Ca2MgRh3, (10-10) film, thickness: approx. 10 Å, indexing: ordered cell | vdW-DF3-opt1 | computed bandgap: 0.00 eV
orthorhombic MnCo (space group No. 51), (100) face, 5.8 Å thick film | PBEsol+DMFT | computed bandgap: 0.00 eV
tetragonal La4AlInO (space group No. 107) | DFT (PBEsol) | computed bandgap: 0.00 eV
Rh4CoNi5 (space group C2/m), (110) surface, 10.5 Å film | HSEsol | computed bandgap: 0.00 eV
LaZnAsN (space group R3m) | HSE06 hybrid DFT | computed bandgap: 0.00 eV
hexagonal Sc2N (space group No. 186), (11-20) face, 9.6 Å thick film | HSE06 hybrid DFT | computed bandgap: 0.00 eV
tetragonal CuAl5 (space group No. 123), (101) face, 5.4 Å thick film | DFT (PBEsol) | computed bandgap: 0.00 eV
tetragonal Ta2VW3 (space group No. 123), (110) face, 4.5 Å thick film | HSE06 hybrid DFT | computed bandgap: 0.00 eV
NbTi2Mo2S10 (space group Cm), sheet, 2 layers | HSE03 | computed bandgap: 0.00 eV
tetragonal BeCd2HgTe4 (space group No. 121) | HSE06 hybrid DFT | computed bandgap: 1.50 eV
tetragonal Zr4CuNi (space group No. 97) | HSE06 hybrid DFT | computed bandgap: 0.00 eV
TaCu5, (101) film, about 10 Å thick ({301} on the underlying tetragonal axes) | DFT (PBEsol) | computed bandgap: 0.00 eV
Na3LiMn2Br4Cl4 (space group Pm) | GW (G₀W₀@r2SCAN) | computed bandgap: 5.70 eV
rhombohedral La3ZnN (space group No. 167) | DFT (PBEsol) | computed bandgap: 0.00 eV
tetragonal Mg4Zr5 (space group No. 139), (100) face, 4.7 Å thick film | HSE12s | computed bandgap: 0.00 eV
monoclinic Y2Zr2O7 (space group No. 12) | TASK | computed bandgap: 6.23 eV
hexagonal ScAuIn (space group No. 187), (11-20) face, 9.3 Å thick film | r2SCAN+SOC | computed bandgap: 0.00 eV
cubic NbNi4Al (space group No. 216) | HSE06 hybrid DFT | computed bandgap: 0.00 eV
CaMgSb (space group I4/mmm), (100) surface, 6.6 Å film | HISS | computed bandgap: 0.00 eV
tetragonal Ca3Cu2O4Br2 (space group No. 139) | rVV10 | computed bandgap: 0.00 eV
tetragonal VCu8 (space group No. 139) | HSE06 hybrid DFT (remark: not the ground state) | computed bandgap: 0.00 eV
Hf4TaNb2C7 (space group Cm) | rev-vdW-DF2 | computed bandgap: 0.00 eV
CaMgAuIn, (110) film, about 12 Å thick, orientation given in the ordered crystal's axes, with cadmium in place of the outermost indium | HSE12s | computed bandgap: 0.00 eV
LaYO2, (11-20) film, about 13 Å thick (on the ordered crystal's own axes) | DFT (PBEsol) | computed bandgap: 0.00 eV
C54 RuAl2, (001) face, 4.4 Å thick film | HSE06 hybrid DFT | computed bandgap: 0.00 eV [measured: bulk RuAl2 (Fddd): band gap 0.3 eV (polycrystal, 95% dense, Arrhenius fit of resistivity above 500 K)]
monoclinic RuOs3Te4Se4 (space group No. 12) | PBEsol+DMFT | computed bandgap: 0.00 eV
GaAl2As3 (space group Cmc21) | HSE06 hybrid DFT | computed bandgap: 2.02 eV
monoclinic TaSnPt2Se8 (space group No. 6), sheet, 1-layer slab | r2SCAN+D3(BJ) | computed bandgap: 0.00 eV
hexagonal In2PAs (space group No. 187), (11-20) face, 5.8 Å thick film | MS-B86bl | computed bandgap: 0.00 eV
tetragonal Mg2Zn3Se5 (space group No. 119), (100) face, 8.1 Å thick film | HSE06 hybrid DFT | computed bandgap: 3.15 eV
monoclinic AlTaNbW5 (space group No. 6) | DFT (PBEsol) | computed bandgap: 0.00 eV
orthorhombic HfTiBi (space group No. 62), (100) face, 10.9 Å thick film | HSE06 hybrid DFT | computed bandgap: 0.00 eV